DFT results

SevenNet-l3i5 (machine-learned potential) gives Zn₅Cu₄ (I4/mmm, #139) (under 8 GPa pressure) (remark: doubtful: it relaxed to a cell whose proportions differ from the given one's by over 8%) a cell volume per atom of 12 A^3/atom.
r2SCAN gives NbW3 (Immm) a cell volume per atom of 16 A^3/atom.
r2SCAN gives AgInCl₃Br (P1, #1) a cell volume per atom of 32 A^3/atom.
HSE06 predicts that InAlB₂Sb₃P (Pmm2, #25) has a cell volume per atom of 22 A^3/atom.
MS-B86bl predicts that Al2Ga2PAs3 (Pmm2) has a cell volume per atom of 23 A^3/atom.
PET-MAD-S 1.6+D3(BJ) (machine-learned potential) gives KLiSe (P-6m2) a cell volume per atom of 25 A^3/atom. Measurements on KLiSe (P4/nmm) find a volume of 24.62 Å³/atom (diffraction).
HSE06 predicts that MgAl₂Ge₂ (P3̄m1, #164) has a cell volume per atom of 20 A^3/atom.
optB88-vdW predicts that ordered Sn₀.₂₅Si₀.₇₅O₂ (C2/m, #12) has a cell volume per atom of 9 A^3/atom.
r2SCAN predicts that Ca2Pt2CoNiP4 (C222) has a cell volume per atom of 16 A^3/atom.
HISS gives InGa₅B₂Sb₈ (R3m, #160) (-3% uniaxial strain parallel to [112̄0]) a cell volume per atom of 26 A^3/atom.
PBEsol gives TlSe-type TlInTe₂ (under 3 GPa pressure) a cell volume per atom of 29 A^3/atom. When TlInTe2 (I4/mcm) at ambient pressure is measured, the volume is 32.28 Å³/atom (diffraction).
SOGGA11 gives SrMg2PtGa (I4mm) a cell volume per atom of 25 A^3/atom.
GFN1-xTB (tight binding) gives GaAl₃P₃Sb (Amm2, #38) a cell volume per atom of 22 A^3/atom.
PET-OMAD-S+D3(BJ) (machine-learned potential) gives Ag₂InGaO₄ (R3̄m, #166) (2/2 SL) a cell volume per atom of 13 A^3/atom.
PBEsol gives ordered Na₀.₅Rb₀.₅O (Imm2, #44) a cell volume per atom of 19 A^3/atom.
optB88-vdW predicts that C11b Cr2Al (I4/mmm) (-1.6% biaxial strain in the (110) plane) has a cell volume per atom of 12 A^3/atom.